SevenNet-0 (machine-learned potential) gives NbZrN2 [P4/nmm, #129] a lowest optical phonon frequency at Γ (imaginary shown as negative) of 44.74 cm^-1. PBEsol predicts that ordered Ga0.25Al0.75N [P-4m2, #115] ([001] axis strained uniaxially by +1%) has an elastic stiffness constant C33 of 286.4 GPa, an elastic stiffness constant C44 of 169.7 GPa, an energy difference ΔE with respect to the unstrained lattice of 0.562 meV per atom, a tension-positive uniaxial stress of 1.759 GPa, an isotropic Poisson ratio (VRH) of 0.254 and an isotropic aggregate V_P of 9.348 km s⁻¹. PBEsol predicts that Hf2Ge [I4/mcm, #140] has a D(E) averaged from about 0.2 eV below to about 0.2 eV above E_F of 0.391 states/eV per atom, an intraband plasma frequency ω_p (isotropic average) of 3.841 eV, a Drude ħω_p (ab-plane component) of 2.919 eV, a free-carrier plasma energy in the c direction of 5.216 eV, a product of resistivity and electron mean free path, averaged over directions of 17.35 10⁻¹⁶ Ω m² and a (ρλ)_ab of 27.33 10⁻¹⁶ Ω m². PBEsol predicts that Cs2GeCl6 [Fm-3m] has a Hill-averaged shear modulus G_H of 6.26 GPa, a VRH Young's modulus of 15.94 GPa, an elastic stiffness constant C11 of 18.02 GPa, an elastic stiffness constant C12 of 8.48 GPa and an elastic stiffness constant C44 of 7.52 GPa. PBEsol gives BeO [P42/mnm] (+2.25% shear strain between [100] and [001]) a bulk modulus B_0 of 206 GPa. In the lab, unstrained BeO (bromellite, P63mc) shows a bulk modulus of 210 GPa. r²SCAN gives K [Im-3m, #229] a mean atomic volume of 76.6 Å3/atom. In the lab, K (Im-3m) shows a volume of 72.23 Å³/atom (78 K, diffraction). PET-OMat-S (machine-learned potential) gives AuGaO2 [R-3m, #166] a lowest optical phonon frequency at Γ (imaginary shown as negative) of 95.67 cm^-1. PET-OMat-S (machine-learned potential) predicts that TiRh3 [Pm-3m, #221] has a mean atomic volume of 14.2 Å3/atom. Experimentally, it has a volume of 13.96 Å³/atom (diffraction). LAK gives ordered Sc0.75Al0.25N [I4/mmm, #139] a harmonic average of the effective mass of holes over crystal directions of 0.371 m0. PBEsol predicts that TiAlN [I-4m2] (remark: without LO-TO splitting) has a highest phonon wavenumber at q = 0 (without LO–TO splitting) of 665 cm^-1. PBEsol on HSE06 bands + spin-orbit coupling gives AlBN2 [Cm] (-1% biaxial strain in the (001) plane) a spherically averaged electron mobility μ_n (300 K) of 145.8 cm²/(V s), a mean μ_e in the strained plane at 300 K of 165.4 cm²/(V s) and an out-of-plane electron mobility at 300 K under in-plane strain of 106.5 cm²/(V s). PET-OMat-S (machine-learned potential) gives rock-salt YSe an isotropic aggregate V_P of 4.095 km s⁻¹, a transverse wave speed c_T in a polycrystalline solid of 1.713 km s⁻¹ and a Debye temperature from elastic constants of 200.0 K.